Calculated properties

PET-OMat-S+D3(BJ) (machine-learned potential) gives ZnSCl (No. 11) a formation energy from the elements of -0.84 eV/atom.

LDA gives Ge4SSe3 (No. 6) (-0.5% [001] uniaxial strain) a volume of 21.0 Å³ per atom.

PET-OMAD-S (machine-learned potential) gives Al7GaP4As4 (No. 25) a B_0 of 76 GPa.

LDA predicts that shcherbinaite (vanadium pentoxide) (remark: doubtful: it relaxed to a cell whose proportions differ from the given one's by over 8%) has an effective mass of electrons of 1.94 mₑ.

PET-OMAD-S (machine-learned potential) predicts that AgZn2GaS4 (No. 31) has a B_0 of 73 GPa.

In experiments on Te (P3121), the bulk modulus is 22 GPa (trigonal). RPBE+D3 gives trigonal tellurium (No. 152) a B_0 of 23 GPa.

GGA-PBEsol predicts that Cu6TaVSe8 (No. 115) (ε_biax = -1% in the (001) plane) has a directionally averaged hole effective mass (harmonic mean) of 0.565 mₑ, a strain energy of 1.468 meV/atom and a ⟨σ_∥⟩ (tension positive) of -0.973 GPa.

LDA gives K5AuPSb (No. 186) a volume of 33.1 Å³ per atom.

optB88-vdW predicts that CoPd2Ni (No. 10) has a net magnetization of 0.79 Bohr magnetons per atom.

GGA-PBEsol gives GaBN2 (No. 156) a B_0 of 245 GPa.

LDA predicts that niobium phosphide (NbP) (No. 109) (uniaxial [001] strain of +2%, laterally clamped) has a strain energy of 5.252 meV/atom and an axial stress under uniaxial loading (tensile positive) of 5.428 GPa.

PBE+D3 predicts that Zn3SeTe2 (No. 36) (ε_biax = +4.5% in the (001) plane) has a strain energy of 32.40 meV/atom and a ⟨σ_∥⟩ (tension positive) of 3.915 GPa.

SCAN predicts that MoGeO4 (No. 65) has a density of states N(E) averaged over approximately E_F ± 0.2 eV of 0.363 states/eV per atom.

Experimentally, TiO2 (I41/amd) has a volume of 11.37 Å³/atom (298 K, diffraction). PET-MAD-S 1.6+D3(BJ) (machine-learned potential) gives anatase (titanium dioxide) a volume of 11.2 Å³ per atom.

GLLB-SC predicts that Li9P2N (No. 166) has a computed direct band gap of 2.938 eV.

WC gives GaAlP2 (P-4m2) (+3% uniaxial strain along [100], other dimensions held) a strain energy of 8.807 meV/atom and an axial stress under uniaxial loading (tensile positive) of 4.519 GPa.